| compound | space group | case | theory | remark | result | measured |
|---|---|---|---|---|---|---|
| bcc vanadium | - | uniaxial [111] strain of +0.75% | GGA-PBEsol | - | Fermi-surface average of v$_F$ 4.056 10⁵ m/s; unscreened plasma energy averaged over polarisation directions 8.423 eV; intraband plasma energy for polarisation parallel to the basal plane 8.414 eV; bare c-axis plasma frequency ω$_p$,c 8.442 eV; product of resistivity and electron mean free path, averaged over directions 3.369 10⁻¹⁶ Ω m²; resistivity–mean free path product in the basal plane 3.382 10⁻¹⁶ Ω m² | unstrained V (Im-3m): plasma energy = 4.9 eV (295 K, Drude fit) |
| rhombohedral BaTiO3 | R3m | -0.8% biaxial strain in the (11-20) plane | BEEF-vdW | - | V/N 13.4 Å³/atom | unstrained BaTiO3 (R3m): volume = 12.84 Å³/atom (diffraction) |
| KMnTe$_2$ | I$\bar{4}$m2 | - | LDA | - | DOS within ~0.2 eV of E$_F$ 0.430 states/eV per atom; Fermi-surface average of v$_F$ 3.760 10⁵ m/s; spin polarization near E$_F$ 81.96 %; maximum atom-resolved spin moment 3.703 μB | - |
| Mg$_3$Cu$_3$S$_4$Te$_2$ | P3m1 | - | GGA-PBEsol | - | DOS within ~0.4 eV of E$_F$ 0.548 states/eV per atom | - |
| Ru$_3$Al$_2$Si | P4/mmm | - | GGA-PBEsol | - | formation enthalpy -0.71 eV atom⁻¹ | - |
| Li$_4$Ba$_2$Ca$_2$Sb$_3$As | Cm | - | GGA-PBEsol | doubtful: it relaxed to a cell whose proportions differ from the given one's by over 8% | bulk modulus B 38 GPa | - |
| Ti6O | P-31m | +2% uniaxial strain along [11-20], other dimensions held | CHGNet 0.3.0 (machine-learned potential) | without LO-TO splitting | ω$_{max}$(Γ) 177 cm⁻¹ | - |
| ZnCdSi$_2$As$_4$ | I$\bar{4}$ | - | TASK | - | computed smallest direct gap 1.949 eV | - |